crystal, space group, system, method, remark, result, measured
ordered Ga0.6Al0.4P0.8As0.2, No. 8, -, MACE-MPA-0 (machine-learned potential), -, bulk modulus 85 GPa, -
MoSi2C3, No. 44, "(010)-oriented surface, 14.4 Å film", SevenNet-l3i5 (machine-learned potential), -, surface energy 1.72 J/m², -
rock-salt yttrium mononitride, No. 225, "(001)-oriented surface, 7.4 Å film", LDA, -, ionization potential 3.51 eV, -
Cd3Se2Te, No. 156, "(11-20)-oriented surface, 8.8 Å film", PBE, -, ionization potential 5.52 eV, -
orthorhombic cadmium orthostannate, -, "(010)-oriented surface, 10.0 Å film", LDA, -, ionization potential 6.32 eV, -
CoCu2, No. 164, -, PBEsol, -, calculated band gap 0.00 eV, -
ordered In0.4Al0.6P0.8As0.2, No. 160, "(11-20)-oriented surface, 6.0 Å film", LDA, -, electron affinity 4.98 eV, -
ScAl3O6, No. 8, -, MACE-MPA-0 (machine-learned potential), -, volume 9.9 Å³ per atom, -
Y6Fe3Cu, No. 147, -, PBEsol, -, net magnetic moment 0.10 μB per atom, -
TiNbSi4, No. 22, -, PBEsol, -, calculated band gap 0.00 eV, -
NbCr3C4, No. 12, "(100)-oriented surface, 4.8 Å film", PBE, -, density of states within about 0.2 eV of the Fermi level 0.615 states/eV per atom; spin polarisation near the Fermi level 34.75 %; largest spin moment on one atom 1.342 μB, -
Si4C3Ge, Pmm2, -, r2SCAN, -, lattice constant a 3.120 Å; lattice constant b 6.750 Å; lattice constant c 4.673 Å, -
ordered W0.5Mo0.5GeSi, No. 38, "neutral W-on-Mo antisite, 36-atom cell", r2SCAN, -, density of states within about 0.4 eV of the Fermi level 0.147 states/eV per atom, -
FeSb2 (iron diantimonide), No. 58, "(001)-oriented surface, 4.7 Å film", LDA, doubtful, surface energy 1.22 J/m², -
MoSSe, No. 186, "freestanding sheet, 2 layers", LDA, doubtful, electron affinity 3.65 eV, -
InSbSeTe2, No. 160, -, PET-MAD-S 1.6+D3(BJ) (machine-learned potential), -, lowest optical phonon at the zone centre (negative if imaginary) 36.70 cm⁻¹, -
ordered MoTe1.5S0.5, No. 8, "freestanding sheet, 1 layer", r2SCAN+rVV10, doubtful, ionization potential 5.43 eV, -
ordered Al0.75In0.25Sb0.75As0.25, No. 160, -, r2SCANh, -, calculated band gap 1.35 eV, -
C11b Hf2Cu, -, "neutral Cu-on-Hf antisite, under -1% of biaxial strain in the (001) plane, 27-atom cell", r2SCAN, -, density of states within about 0.4 eV of the Fermi level 0.654 states/eV per atom, -
β-quartz germanium oxide, -, -, r2SCAN, -, volume 16.3 Å³ per atom, GeO2 (P42/mnm): volume 9.20 Å³/atom (diffraction)
CdInGaSe4, No. 82, -, PBEsol, -, calculated band gap 1.05 eV, -
In2SbBi, -, "(11-20) film, about 7 Å thick ({110} on the underlying cubic axes), with As for the outermost Bi", HSE06, -, electron affinity 4.21 eV, -
WSeTe, No. 186, -, rVV10, -, formation energy -0.19 eV per atom, -
ferroelectric orthorhombic zirconium oxide, -, "(100)-oriented surface, 10.5 Å film", PBE, -, electron affinity 3.62 eV, ZrO2 (phase not stated): electron affinity 2.5 eV